Within HSE06@PBE, α-silicon nitride [P31c, #159] is found to have a computed electronic band gap of 6.14 eV. In the lab, it shows an optical gap of 5.6 eV (powder, diffuse reflectance edge).